Computed values

We ran GLLB-SC on tetragonal cesium strontium vanadium oxide Cs$_{2}$SrV$_{4}$O$_{12}$ (No. 123) (+1.5% uniaxial strain along [001]) and found that its calculated energy band gap is 4.34 eV. When orthorhombic Co-Pt-Ni compound CoPt$_{2}$Ni (No. 65) is calculated with GGA-PBE, the calculated energy band gap is 0.00 eV. When tetragonal BiOBr (No. 129) (+0.75% uniaxial strain along [100]) is calculated with rev-vdW-DF2, the calculated energy band gap is 2.09 eV. In experiments on unstrained BiOBr (matlockite, P4/nmm), the band gap is 2.64 eV (indirect). We ran GGA-PBEsol on tetragonal CdGa$_{2}$GeN$_{4}$ (No. 82) (-0.75% biaxial strain in the (001) plane) and found that its calculated energy band gap is 0.93 eV. When cubic tin silicide SnSi$_{7}$ (No. 215) (-0.5% biaxial strain in the (001) plane) is calculated with LDA (remark: doubtful: the gap is so narrow that the bands may be crossed or inverted), the calculated energy band gap is 0.11 eV. We ran HSE06@PBE on monoclinic Zn$_{2}$SeTe (No. 6) (Pm order with 44% unlike pairs) and found that its calculated energy band gap is 1.61 eV. Experiment gives ZnSe0.5Te0.5 (alloy, F-43m) a band gap of 2.12 eV. When half-Heusler HfNiSi (+3% biaxial strain in the (001) plane) is calculated with PBE0, the calculated energy band gap is 1.21 eV. When trigonal GeInSb$_{3}$S$_{7}$ (No. 156) (on the lattice of GeBiSb3S7) is calculated with rVV10, the calculated energy band gap is 0.63 eV. We ran BLYP on monoclinic Cd$_{2}$Pb$_{3}$Se$_{2}$Te$_{3}$ (No. 8) and found that its calculated energy band gap is 1.03 eV. We ran GGA-PBE on monoclinic PtNi$_{3}$SiGe$_{3}$ (No. 6) (-0.8% uniaxial strain along [001]) and found that its calculated energy band gap is 0.00 eV. We ran SCAN on Bi2TiAlO6 (#123) (at p = 6 GPa) and found that its calculated energy band gap is 0.00 eV. When BaNCSCl (P21/m) is calculated with HSE06@PBE, the calculated energy band gap is 5.33 eV. When delta-AuSn (No. 194) (-3% biaxial strain in the (11-20) plane) is calculated with GGA-PBEsol, the calculated energy band gap is 0.00 eV. When unstrained AuSn (B8_1, P63/mmc) is measured, the band gap is 0 eV (a metal, no gap). We ran PBE0@PBE on MgZnO2 (R-3m) (-1.2% uniaxial strain along [0001]) and found that its calculated energy band gap is 4.95 eV. In experiments on MgZnO2 (alloy, P63mc), the band gap is 4.5 eV (film). When beta-Ge3N4 (P63/m) (started as P63) is calculated with PBE0, the calculated energy band gap is 3.98 eV. We ran GGA-PBE on rhombohedral indium aluminum antimonide InAlSb$_{2}$ (No. 160) and found that its calculated energy band gap is 0.20 eV. We ran r²SCAN on PtAgCuAl (Pmmm) (-0.5% uniaxial strain along [010]) and found that its calculated energy band gap is 0.00 eV. We ran GGA-PBEsol on monoclinic hafnium molybdenum oxide HfMoO$_{5}$ (No. 12) (-2.4% uniaxial strain along [100], other dimensions held) and found that its calculated energy band gap is 1.87 eV. When WMoTe4 (P-3m1) is calculated with HSE06@PBE, the calculated energy band gap is 1.14 eV. When a sheet of NbWS2Te2 is calculated with rVV10, the calculated energy band gap is 0.00 eV. We ran HSE06@PBE on monoclinic Li$_{2}$CO$_{3}$ (+1.6% biaxial strain in the (001) plane) and found that its calculated energy band gap is 7.19 eV. Experimentally, unstrained Li2CO3 (C2/c) has an optical gap of 7.5 eV (roughly, between 7.1 and 7.6 eV by the onset's assumed shape, at 295 K, by reflection electron energy loss spectroscopy). When monoclinic Ga$_{3}$AlAs$_{2}$Bi$_{2}$ (No. 6) is calculated with GGA-PBE, the calculated energy band gap is 0.00 eV. When tetragonal lanthanum yttrium indium oxide LaYIn$_{2}$O$_{6}$ (No. 123) is calculated with r²SCAN, the calculated energy band gap is 2.10 eV. We ran LDA on orthorhombic Sn$_{2}$GeSi (No. 25) (+1% biaxial strain in the (001) plane, other dimensions held) and found that its calculated energy band gap is 0.00 eV.